When Nb6Ba3Si4O26 [P-62m, No. 189] is calculated with r2SCAN, the mean atomic volume is 14.0 A^3/atom. Experiment gives it a volume of 14.04 Å³/atom (diffraction).

We ran r2SCAN on AcAgO3 (actinium silver oxide) [Pnma, No. 62] and found that its mean atomic volume is 15.3 A^3/atom.

We ran HSE06 on SnOHF3 [P2_1/m, No. 11] and found that its theoretical E_gap is 3.62 eV.

When the (0001) facet of Cs5Sc2Te4 (cesium scandium telluride) [P-3m1, No. 164] is calculated with r2SCAN+rVV10, the surface energy σ is 0.13 J m⁻².

We ran r2SCAN on Ti4C3Sb [P63/mmc] and found that its theoretical density is 5.83 g/cm3, its atomization energy per atom is 6.40 eV atom⁻¹ and its N(EF) is 0.27 per eV per atom.

When Y3UGe3 (yttrium uranium germanide) [R3c, No. 161] is calculated with r2SCAN, the E_form is -0.82 eV atom⁻¹.

When Zr3P2SeI [R3m, No. 160] is calculated with r2SCAN+D4, the energy per unit area required to peel a layer from the bulk is 18.7 meV/Å^2 and the non-dispersion part of the exfoliation energy is 8.3 meV/Å^2.

When Nb8CsSi2Te8 [P4/m, No. 83] is calculated with r2SCAN+rVV10, the shear modulus is 17 GPa and the Young's modulus of elasticity is 43 GPa.